- trigonal TaSe (space group P-3m1): r2SCAN+rVV10 ρ 10.31 g/cm³, formation energy ΔE_cp relative to the most competing phases 255 meV atom⁻¹, cohesive energy 6.02 eV/atom, DOS at E_F 0.58 per eV per atom
- akimotoite (MgSiO3) (space group R-3): r²SCAN volume 8.7 Å3/atom [measured: volume 8.75 Å³/atom (diffraction)]
- MnO (space group P63/mmc), (21-30) surface: r2SCAN+U (remark: perhaps lowered by a distortion) γ_surf 1.05 J/m2
- monoclinic GaHfSbO6 (space group Pc): r2SCAN+rVV10 ρ 7.83 g/cm³, formation energy ΔE_cp relative to the most competing phases 28 meV atom⁻¹, cohesive energy 5.80 eV/atom
- monoclinic Ca2CuSnGeAs (space group P2_1/m): r²SCAN formation energy per atom -0.63 eV/atom
- orthorhombic ErZrSbO5 (space group Pcca): r2SCAN+rVV10 volume 13.2 Å3/atom
- triclinic Mo3BN5 (space group P1): r²SCAN volume 11.2 Å3/atom
- TiSi2N4 (space group P63mc): r²SCAN formation energy per atom -1.32 eV/atom
- monoclinic ordered ScSn0.5Ge0.5 (space group C2/m): r²SCAN formation energy per atom -0.76 eV/atom
- tetragonal Mn4Hg (space group I4/m), double counting: fixed, bands: pbesol, kelvin: 600: PBEsol+DMFT at 600 K with a fixed double counting relative DMFT spectral weight of the magnetic ions at the poorer gap edge (taken as 0 for no gap or a gap set by a wide band) 0.00 %, mean persistent Mn moment (DMFT) 3.57 μ_B
- tetragonal ScSbO (space group P4/nmm): r2SCAN+rVV10 volume 17.5 Å3/atom
- orthorhombic Ru2VO4F2 (space group Pmn2_1): r2SCAN+U formation energy ΔE_cp relative to the most competing phases 69 meV atom⁻¹, DOS at E_F 0.19 per eV per atom